Calculated properties

At the r2SCAN level, CoPtNi2Si4 in Pm (+2.4% biaxial strain in the (001) plane, other dimensions held) shows a nearest-neighbor distance averaged over all atoms of 2.322 Å, a shortest Co–neighbor distance in the first coordination shell of 2.311 Å and a first-shell Co bond distance (max.) of 2.840 Å.

According to PET-OMat-S (machine-learned potential), Cr2AlB2 in Cmmm has a volume of 9 Å³ per atom.

Experiment gives CuBr (F-43m) a highest zone-centre phonon of 138 cm⁻¹ (single crystal, 80 K, Raman). According to PBEsol, γ-CuBr (remark: without LO-TO splitting) has a highest phonon wavenumber at q = 0 (without LO–TO splitting) of 145 1/cm.

According to PET-MAD-S 1.6 (machine-learned potential), Ti2AuCuSi4 in P-4m2 has a G_H of 69.95 GPa, a Young's modulus (Voigt–Reuss–Hill average) of 175.2 GPa, an elastic stiffness coefficient c11 of 202.5 GPa, an elastic stiffness coefficient c12 of 116.0 GPa, an elastic stiffness coefficient c13 of 72.24 GPa and an elastic stiffness coefficient c33 of 157.0 GPa.

According to revPBE, B2 LiMg (remark: without LO-TO splitting) has a highest phonon wavenumber at q = 0 (without LO–TO splitting) of 312 1/cm.

In experiments on unstrained Ni3Mn (Pm-3m), the ordered moment is 3.18 μB (powder, for Mn, ordered, W = 0.905, neutron diffraction). According to PBEsol, L12 Ni3Mn in Pm-3m (-1% biaxial strain in the (111) plane) has a DOS within ~0.2 eV of E_F of 1.132 states/eV per atom, a spin polarization around the Fermi energy of 11.94 %, a max. atomic spin moment m_s of 3.019 Bohr magnetons, a strain-induced change in total energy of 3.335 meV/atom and a mean in-plane stress (negative in compression) of -4.792 GPa.

According to AM05, TiPdZn2 in Fm-3m has a volume of 14 Å³ per atom.

According to r2SCAN, Ca2GeO4 in Pbam has an electron effective mass m* of 0.40 mₑ.

According to rev-vdW-DF2, W2Hf2SeTe7 in P3m1 has a volumetric mass density of 8.752 g/cm^3, a nearest-neighbor distance averaged over all atoms of 2.786 Å, an a-axis lattice constant of 3.641 Å and a mean distance d_avg of the 6 nearest atoms from the Hf site of 2.862 Å.

According to PET-OMat-S (machine-learned potential), CaMgAsBr in Pmm2 has a G_H of 6.57 GPa, a Young's modulus (Voigt–Reuss–Hill average) of 18.01 GPa, a Poisson's ratio ν_H in the Hill approximation of 0.371, a polycrystalline longitudinal sound velocity of 3.428 km s⁻¹, an aggregate shear-wave velocity V_S of 1.552 km s⁻¹ and a Θ_D (elastic) of 161.8 K.

According to PBEsol, HfNb2N3 in P-3m1 (at 5 GPa) has a volume of 11 Å³ per atom.

According to PET-OMat-S+D3(BJ) (machine-learned potential), SnSi7C8 in R3m has a volume of 11 Å³ per atom.

According to LDA, a 2D form of GaSe has a conduction band minimum below the vacuum level of 4.1 eV.

At the revPBE level, Mg4SiGe in P4/mmm (remark: doubtful: the gap is so narrow that the bands may be crossed or inverted) shows a calculated minimum direct band gap of 0.199 eV.

According to PBE+D3(BJ), Mg3H4O5 in P-3m1 (+1.6% uniaxial strain along [1-100]) has an average lateral strain of -0.303 %.

According to PET-OMat-S (machine-learned potential), Pb2CGe in P-4m2 has a lowest ω_opt(Γ) (< 0 if imaginary) of 59.63 1/cm.

At the r2SCAN level, ZnCdGa4Se8 in C2 shows a volumetric mass density of 5.137 g/cm^3, a nearest-neighbor distance averaged over all atoms of 2.438 Å, an a-axis lattice constant of 8.023 Å, a unit-cell edge length b of 10.91 Å, a c-axis length of 8.039 Å and an angle β between the conventional lattice vectors a and c of 90.04 °.

At the r2SCAN level, VTiSi in F-43m shows a DOS within ~0.2 eV of E_F of 0.842 states/eV per atom, a mean Fermi velocity ⟨v_F⟩ of 3.122 10⁵ m/s, a spin polarization around the Fermi energy of 5.84 % and a max. atomic spin moment m_s of 2.682 Bohr magnetons.

According to PBE, InGaNSb in P2221 has a DOS within ~0.2 eV of E_F of 0.381 states/eV per atom.

According to LDA, NbVN2 in Ama2 (remark: doubtful: it includes the strain energy of another functional's geometry) has an energy per atom referenced to the P-6m2 atomic arrangement of -19.06 meV/atom.

According to PBEsol+SOC, ThSbSe in P4/nmm (remark: doubtful: it includes the strain energy of another functional's geometry) has a formation energy from the elements of -1.3 eV/atom.

According to PET-MAD-S 1.6 (machine-learned potential), AuCu3Sn4 in P-3m1 (+1.2% shear strain between [11-20] and [1-100]) has a strain-induced change in total energy of 0.161 meV/atom and a shear stress of 0.212 GPa.

According to GFN1-xTB (tight binding), a sheet of ZrPtS2Se2 (+4.5% uniaxial strain along a shortest lattice vector, other dimensions held) (remark: doubtful) has an electron effective mass m* of 0.67 mₑ.

At the SevenNet-0 (machine-learned potential) level, CuCoAl2 in Fm-3m shows a G_H of 22.52 GPa, a Young's modulus (Voigt–Reuss–Hill average) of 64.32 GPa, an elastic stiffness coefficient c11 of 161.4 GPa, an elastic stiffness coefficient c12 of 143.4 GPa, an elastic stiffness coefficient c44 of 40.86 GPa and a Poisson's ratio ν_H in the Hill approximation of 0.428.